1. Sc3CaSe4 (P4/mmm): r2SCAN meta-GGA scandium 3d occupation number per atom 1.9, occupied Sc 3d band center relative to the Fermi level -3.12 eV, selenium 4p occupation number per atom 4.9, occupied Se 4p band center relative to the Fermi level -4.98 eV
2. Ac2CeCs2S6 (C2/m): r²SCAN+rVV10 shifted to the HSE06 gap theoretical absorption onset energy minus bandgap 0.17 eV, direct-transition absorption onset at α = 10 × 10⁴ cm⁻¹ 2.81 eV, direct-transition absorption coefficient α(589 nm) 0.00 per μm, η_max of an ideal 0.5 μm thick solar cell (direct transitions only) 8.3 %
3. Rh2CuAg3O6 (C2/m): r2SCAN meta-GGA B_0 156 GPa
4. SrTiN2 (P4/nmm): HSE06 hybrid DFT theoretical bandgap energy 1.96 eV; vs lab value: band gap = 1.63 eV (polycrystal, optical absorption edge)
5. Al2PtPd (P2_1): r2SCAN meta-GGA L* 74, colour parameter a* 8, CIELAB b* 1, CIELAB chroma C* 8
6. Eu3GdV4O16 (C222), 155Gd Mössbauer spectrum: r2SCAN meta-GGA δ(Gd) relative to the SmPd3 source 0.60 mm/s, Gd quadrupole interaction eQV_zz 2.37 mm/s, gadolinium electric field gradient (V_zz) 5.38 ×10²¹ V/m², EFG asymmetry parameter η at the Gd site 0.29
7. In3Ag4Mg2 (R-3m): r2SCAN meta-GGA unscreened Drude plasma energy 6.38 eV, minimum unscreened plasma energy over polarizations 6.28 eV, lowest volume plasmon energy E_p 9.93 eV, localized surface plasmon resonance quality factor −ε_1/ε_2 at 633 nm 0.45, solar absorptivity of the opaque material 30 %, daylight transmittance of a 10 nm film 17 %
8. Rh5FeV2 (Pbam): r2SCAN meta-GGA highest spin moment in any atom-centred sphere 2.95 μB, E(best non-AM order) − E(best AM order) -5.9 meV per magnetic atom
9. InZnRbO3 (P2_1/m): HSE06 hybrid DFT theoretical smallest valence-to-conduction band separation at the same k-point 2.90 eV, theoretical band gap including spin-orbit coupling 2.87 eV
10. Ca2YSbO6 (R3): r2SCAN meta-GGA shortest Sb–O distance 1.98 Å, shortest Y–O distance 2.19 Å, shortest Ca–O distance 2.31 Å
11. Fe7Ge (I4/mmm): r2SCAN meta-GGA average Bader charge of Fe 0.06 e, average Bader charge of Ge -0.45 e
12. RbKRh2O4 (P-6m2): r2SCAN meta-GGA electron effective mass m* 2.00 m_0